Calculated properties

PBEsol run on InGa2AlO6 in R3 finished: atomic volume = 10.2 Å^3/atom
PBE run on rock-salt PbSe finished: atomic volume = 30.0 Å^3/atom; vs observed: volume = 28.71 Å³/atom (diffraction)
MACE-MPA-0+D3(BJ) (machine-learned potential) run on TiO2 in P6222 finished: atomic volume = 20.0 Å^3/atom; vs observed: TiO2 (P42/mnm): volume = 10.39 Å³/atom (diffraction)
rev-vdW-DF2 run on W2ReS6 in Cm finished: atomic volume = 17.7 Å^3/atom
PBE run on MgLiP in P-62m finished: atomic volume = 15.9 Å^3/atom
PBE+D3(BJ) run on 1T-PtSe2 in P-3m1 finished: atomic volume = 19.8 Å^3/atom; vs observed: volume = 20.18 Å³/atom (diffraction)
LDA run on HfScN2 in P4/mmm finished: atomic volume = 10.9 Å^3/atom
PBEsol run on TaNbVC3 in P-6 finished: atomic volume = 10.9 Å^3/atom